First-principles data

compound  symmetry  system  functional  remark  result  experiment
2H-AlP  -  V_Al^{0}, supercell of 36 atoms  LDA  doubtful: the moment doesn't fit the electron count, so bands are partly filled on this k-mesh  total spin magnetic moment of the cell 1.22 μ_B; highest spin magnetic moment among all atomic sites 0.599 μ_B  -
ordered In0.25Ga0.75As0.5Sb0.5  P3m1  (11-20)-oriented surface, 10.7 Å slab  PBEsol  -  electron affinity χ 3.98 eV  -
Ti4CS  I-4m2  -  PBE  -  unit cell dimension a 4.464 angstrom; unit cell dimension c 9.312 angstrom; calculated density 4.215 g/cm3; mean nearest-neighbour (NN) spacing 2.152 angstrom; minimum nearest-neighbour distance 2.067 angstrom  -
pretulite (ScPO4)  -  -  MACE-MPA-0 (machine-learned potential)  -  average volume per atom 10.9 Å³/atom  volume 10.43 Å³/atom (diffraction)